Computed values

formula, space group, system, experimental value, theory, remark, calculated VBM–CBM gap [eV]
ScBN2, P-6m2, -, -, vdW-DF, -, 0.00
GeSi2N4, Pm, biaxially strained by -2.25% in the (010) plane, -, AM05, -, 3.41
PAs, R3m, -, "PAs (alloy, Cmce): band gap = 0.23 eV (FTIR absorption)", HSEsol, -, 0.00
GeS, R3m, -, "GeS (orthorhombic, Pnma): band gap = 1.8 eV", GW (G0W0@PBE), "doubtful: the step to a band edge, which was taken from another method's bands, may not hold here", 0.20
NbTaK2O6, R3m, -, KTa0.5Nb0.5O3 (alloy): band gap = 3.6 eV, DFT (r2SCAN), -, 2.68
K2Si2O5, I41/a, -, -, DFT-PBEsol, -, 4.50
AlGaCu2O4, Pnnm, biaxially strained by -1.5% in the (001) plane, "unstrained CuAl0.5Ga0.5O2 (alloy, R-3m): band gap = 2.84 eV (optical absorption)", HSEsol, -, 3.14
In4O4SeS, P-6m2, biaxially strained by -0.5% in the (0001) plane, -, DFT (r2SCAN), -, 0.00
Ni4ScLuO8, C2/m, -, -, DFT-PBEsol, -, 0.00
Al5N2PAs2, R3m, "-2.4% [0001] uniaxial strain, lateral dimensions fixed", -, DFT-PBE, -, 0.00
HgPbSe2, P-4m2, -, -, PBE0, -, 1.41
HfGeZr2O8, P1, -, -, HSE06@PBE, -, 5.81
PdPtIr2Si4, Pm, biaxially strained by -1.2% in the (001) plane, -, DFT-PBEsol, -, 0.00
Ga4TeSe2S, P3m1, -, -, PBE+D3(BJ), -, 0.61
Al2GaSr2Ge, Pmm2, biaxially strained by +1.5% in the (100) plane, -, DFT-PBE, -, 0.00
GeSiO4, Cmmm, +0.8% biaxial strain in the (001) plane, -, HSE06@PBE, -, 4.93
Zn4Cd3MgO8, Pm, "+2.25% [001] uniaxial strain, lateral dimensions fixed", -, B3LYP, -, 2.16
hexagonal GeSb4Te7, P-3m1, biaxially strained by +1% in the (0001) plane, "GeSb4Te7 (amorphous): optical gap = 0.5 eV (film, optical transmission)", HSE06@PBE, "doubtful: the step to a band edge, which was taken from another method's bands, may not hold here", 0.23
ZnPdBaAs2, C2/m, biaxially strained by +1.6% in the (001) plane, -, DFT-PBE, -, 0.00
alpha-quartz SiO2, P3221, +1.6% biaxial strain in the (0001) plane, "unstrained SiO2 (quartz, P3121): band gap = 9.0 eV (approximate)", DFT-PBE, -, 5.58
TiHfSnBaO6, F-43m, -, -, hybrid DFT (HSE06), -, 3.52
PdNi3, Fm-3m, P = 5 GPa, -, DFT-PBEsol, -, 0.00
ScInO3, P3m1, -, -, GW (G0W0@PBE), -, 2.06
rutile VO2, P4_2/mnm, nonmagnetic calculation, VO2 (monoclinic): band gap = 0.7 eV (semiconducting phase below 67 C), hybrid DFT (HSE06), -, 0.00
NbTaNa2O6, Pmm2, P = 12 GPa, -, HSE06@PBE, -, 3.97
Mo4SSe7, Pm, +1% uniaxial deformation along [100], -, DFT (LDA), -, 0.75
HgMg3S3Se, P3m1, -, -, HSE06@PBE, -, 2.27
B3PAs2, Imm2, "under biaxial strain of +2.4% in the (100) plane, other dimensions fixed", -, rev-vdW-DF2, -, 1.08
SnGeSi6, P-42m, +0.75% uniaxial deformation along [110], -, HSE06@PBE, -, 0.66
HfSSe, P3m1, -, -, DFT (LDA), -, 0.32
Zn5S3Se2, Cm, -, -, B3LYP, -, 3.03
Sn6In3AgAu2, Cm, -, -, vdW-DF-cx, -, 0.00